1. Na2CuBe3P3 (space group R3m): r2SCAN+rVV10 formation energy per atom -0.43 eV atom⁻¹
2. KFeO2 (space group Immm): r2SCAN+U formation energy per atom -1.68 eV atom⁻¹ [lab value: KFeO2 (Pbca): formation enthalpy = -691 kJ/mol (298 K, thermochemical tables)]
3. KTiF4 (space group P21/m, monoclinic): r2SCAN+U ρ_calc 2.91 g/cm^3, ΔE vs. competing phases -20 meV atom⁻¹
4. MgSn4S8 (space group F-43m, cubic): r²SCAN net spin moment 0.00 Bohr magnetons per atom